compound & symmetry & case & functional & remark & result & experiment \\
\hline
strontium tungstate & I4$_{1}$/amd & - & r2SCAN & - & net magnetization 0.00 μB/atom & - \\
lanthanum ruthenium vanadium oxide La$_{2}$RuVO$_{6}$ & P2$_{1}$/c & - & r²SCAN+U & - & density ρ 7.08 g/cm^3; E$_{hull}$ (compound itself excluded from the hull) 107 meV/atom & - \\
manganese vanadium oxide Mn$_{2}$V$_{3}$O$_{8}$ & R$\bar{3}$m & - & r2SCAN & the magnetic order is undecided & maximum local magnetic moment 3.80 μ_B; magnetisation μ$_{0M}$ 0.00 T; energy gain of the FM state over the most stable alternative spin configuration -11 meV per magnetic atom & - \\
CuFeSiO$_{4}$ & Fdd2 & - & r²SCAN+rVV10 & - & density ρ 4.94 g/cm^3; E$_{hull}$ (compound itself excluded from the hull) 156 meV/atom; cohesive energy of the solid 5.49 eV atom⁻¹ & - \\
Cr$_{2}$GeS$_{4}$ & P2/m & - & r²SCAN+rVV10 & - & density ρ 3.96 g/cm^3; cohesive energy of the solid 4.18 eV atom⁻¹; total density of states (TDOS) at E$_{F}$ 0.044 per eV per atom & - \\
manganese cobalt phosphide MnCo$_{4}$P & P3m1 & - & r2SCAN & - & maximum local magnetic moment 3.39 μ_B; magnetisation μ$_{0M}$ 1.73 T; magnitude of the spin polarisation P at the Fermi energy 33 %; energy gain of the FM state over the most stable alternative spin configuration 98 meV per magnetic atom & - \\
Ta2Nb4OsAu2 & I4/mmm & (109) surface & r2SCAN & - & surface formation energy 1.90 J/m² & - \\
La6Mn4P4O7 & P-4m2 & - & HSE06 & - & atomic volume 18.6 Å³/atom & - \\
hafnium osmium iridium germanide Hf$_{3}$Os$_{2}$IrGe$_{3}$ & Ima2 & - & r2SCAN & - & spin polarization of the current (negative for minority spin) 0.0 % & - \\
copper(II) chloride & Pbca & - & a study of an altermagnet's splitting in HSE06 (with r²SCAN's k-mesh correction) & from a coarse k-mesh & average altermagnetic spin splitting (HSE06) 0.010 eV & - \\
zinc indium sulfide & P2$_{1}$ & - & r²SCAN+rVV10 & - & atomic volume 24.5 Å³/atom & ZnIn2S4 (R3m): volume 22.90 Å³/atom (diffraction) \\
strontium calcium titanium oxide SrCaTiO$_{4}$ & Aem2 & - & HSE06 & - & computed direct gap E$_{g}$^dir 3.60 eV & - \\
Sc$_{2}$GeCl$_{2}$ & R$\bar{3}$m & - & rev-vdW-DF2 & - & heat of formation -1.67 eV atom⁻¹ & - \\
LaRuAsO & P4/nmm & - & r2SCAN & - & atomic volume 18.2 Å³/atom & - \\
Cs2CoO2 & I4/mmm & - & r²SCAN+rVV10 & - & heat of formation -1.34 eV atom⁻¹ & - \\
LiCaC2N & Cm & - & r²SCAN+rVV10, under hydrostatic pressure & - & B (hydrostatic compression) 76 GPa & - \\